K2Ca2PAs in P4mm
functional: SOGGA
theoretical width of the largest electronic gap close to EF: 1.442 eV
theoretical E_LUMO − E_HOMO: 1.442 eV

zinc aluminum selenide in P-42m, neutral Se self-interstitial, 56-atom supercell
functional: HSE12
theoretical width of the largest electronic gap close to EF: 2.883 eV
theoretical E_LUMO − E_HOMO: 2.883 eV
experimental value: undoped ZnAl2Se4 (I-4): band gap = 3.52 eV (13 K, optical energy gap)

LN-type zinc metatitanate, substitutional Mn impurity at the Zn site, doped with 12.5% manganese
functional: DFT-HSE06
theoretical width of the largest electronic gap close to EF: 3.111 eV
theoretical E_LUMO − E_HOMO: 3.111 eV
total magnetic moment per cell: 5 Bohr magnetons
maximum local spin moment: 4.521 Bohr magnetons
experimental value: undoped ZnTiO3 (R-3): band gap = 3.1 eV

Al2MnWO8 in Cmmm
functional: DFT-HSE06
theoretical width of the largest electronic gap close to EF: 1.915 eV
theoretical E_LUMO − E_HOMO: 1.915 eV
maximum local spin moment: 2.921 Bohr magnetons

BaYF5 in P4/mmm, neutral Y vacancy, 28-atom cell
functional: TPSSh
theoretical width of the largest electronic gap close to EF: 7.127 eV
theoretical E_LUMO − E_HOMO: 0.169 eV
total magnetic moment per cell: 3 Bohr magnetons
maximum local spin moment: 0.367 Bohr magnetons

WMoSe2Te2, sheet
functional: DFT-r2SCAN
theoretical width of the largest electronic gap close to EF: 1.207 eV
theoretical E_LUMO − E_HOMO: 1.207 eV

osmium tetrachloride in Cmmm, neutral vacant Cl site (2-fold site), 30-atom supercell
functional: HSE06+D3(BJ)
theoretical width of the largest electronic gap close to EF: 1.418 eV
theoretical E_LUMO − E_HOMO: 1.418 eV
total magnetic moment per cell: 1 Bohr magnetons
maximum local spin moment: 1.841 Bohr magnetons

LiSb3O8 in P21/c, substitutional Pd impurity at the Li site, site fraction 1/4
functional: MGGAC
remark: doubtful: the moment doesn't fit the electron count, so bands are partly filled on this k-mesh
theoretical width of the largest electronic gap close to EF: 0.684 eV
theoretical E_LUMO − E_HOMO: 0.000 eV

CdI2-type hafnium diselenide
functional: optB88-vdW
theoretical width of the largest electronic gap close to EF: 0.491 eV
theoretical E_LUMO − E_HOMO: 0.491 eV
experimental value: band gap = 1.13 eV (1T octahedral layered)

Hg2SiTe4 in I-4
functional: r²SCAN+rVV10
theoretical width of the largest electronic gap close to EF: 0.884 eV
theoretical E_LUMO − E_HOMO: 0.884 eV

Rh2O3(II)-type aluminium oxide, substitutional Ce impurity at the Al site, site fraction 1/16
functional: B1WC
theoretical width of the largest electronic gap close to EF: 3.971 eV
theoretical E_LUMO − E_HOMO: 2.280 eV
total magnetic moment per cell: 1 Bohr magnetons
maximum local spin moment: 0.964 Bohr magnetons
experimental value: undoped Al2O3 (α, R-3c): band gap = 8.8 eV (300 K)

MgCdZn2O4 in P-42m, neutral vacant Mg site, 32-atom supercell
functional: r²SCAN+D3(BJ)
theoretical width of the largest electronic gap close to EF: 1.333 eV
theoretical E_LUMO − E_HOMO: 0.000 eV

tungsten dinitride in Fd-3m
functional: DFT-HSE06
theoretical width of the largest electronic gap close to EF: 1.386 eV
theoretical E_LUMO − E_HOMO: 1.386 eV

MoO3-II in P21/m, Au substituting for Mo, 1 in 8
functional: DFT-r2SCAN
theoretical width of the largest electronic gap close to EF: 0.944 eV
theoretical E_LUMO − E_HOMO: 0.944 eV
experimental value: undoped MoO3 (Pnma): band gap = 2.9 eV (direct)

Ba2IrO4 in P4/mmm, substitutional Cl impurity at the O site, site fraction 1/16
functional: HISS
remark: not the ground state
theoretical width of the largest electronic gap close to EF: 2.560 eV
theoretical E_LUMO − E_HOMO: 2.560 eV
total magnetic moment per cell: 11 Bohr magnetons
maximum local spin moment: 1.494 Bohr magnetons
experimental value: Ba2IrO4 (I4/mmm): band gap = 0.11 eV (film, 295 K, optical absorption edge)

CuInGa4Se8 in P-42m, substitutional As impurity at the Se site (next to 1 Cu and 2 Ga), site fraction 1/16
functional: DFT-r2SCAN
theoretical width of the largest electronic gap close to EF: 0.233 eV
theoretical E_LUMO − E_HOMO: 0.000 eV

NaBGeO4 in I-4, substitutional Zn impurity at the Na site, site fraction 1/8
functional: OFR2
theoretical width of the largest electronic gap close to EF: 3.913 eV
theoretical E_LUMO − E_HOMO: 0.000 eV

Al4PAs3 in Pm, neutral Al vacancy (site 3 of 4), 32-atom cell
functional: DD-r²SCANH
theoretical width of the largest electronic gap close to EF: 1.445 eV
total magnetic moment per cell: 3 Bohr magnetons
maximum local spin moment: 0.300 Bohr magnetons

potassium dichloroiodate(I) in C2/c, neutral vacant Cl site, 32-atom supercell
functional: DFT-HSE06
remark: doubtful
theoretical width of the largest electronic gap close to EF: 1.984 eV

scandium sesquisulfide in P-1, substitutional Sb impurity at the S site (site 2 of 6), site fraction 1/24
functional: DFT-r2SCAN
theoretical width of the largest electronic gap close to EF: 0.372 eV
theoretical E_LUMO − E_HOMO: 0.372 eV
experimental value: undoped Sc2S3 (Fddd): band gap = 2.8 eV

CuHg2GaTe4 in I-4, neutral antisite Te on the Hg sublattice (site 1 of 2), 32-atom supercell
functional: DFT-HSE06
theoretical width of the largest electronic gap close to EF: 0.566 eV
theoretical E_LUMO − E_HOMO: 0.566 eV

Tl3ClBr2 in C2/m
functional: r²SCAN-L
theoretical width of the largest electronic gap close to EF: 2.469 eV
theoretical E_LUMO − E_HOMO: 2.469 eV

KLa2TaO6 in C2/m, neutral O vacancy (site 4 of 4), 40-atom cell
functional: DD-RSH-CAM
theoretical width of the largest electronic gap close to EF: 3.900 eV
theoretical E_LUMO − E_HOMO: 2.739 eV

Ba2Bi2O2Te3 in C2/m, neutral vacant Ba site, 27-atom supercell
functional: r²SCAN+SOC
theoretical width of the largest electronic gap close to EF: 0.951 eV
theoretical E_LUMO − E_HOMO: 0.000 eV